First-principles data

crystal	symmetry	system	theory	remark	result	experimental value
FeSi-type cobalt monogermanide	-	under biaxial strain of -3.6% in the (001) plane	HSE06	-	calculated VBM–CBM gap 0.00 eV	unstrained CoGe (P213): band gap 0 eV (metallic, no gap)
Mo2W2S5Te3	P3m1, trigonal	-	LDA	doubtful: it includes the strain energy of another functional's geometry	E_f -0.66 eV per atom	-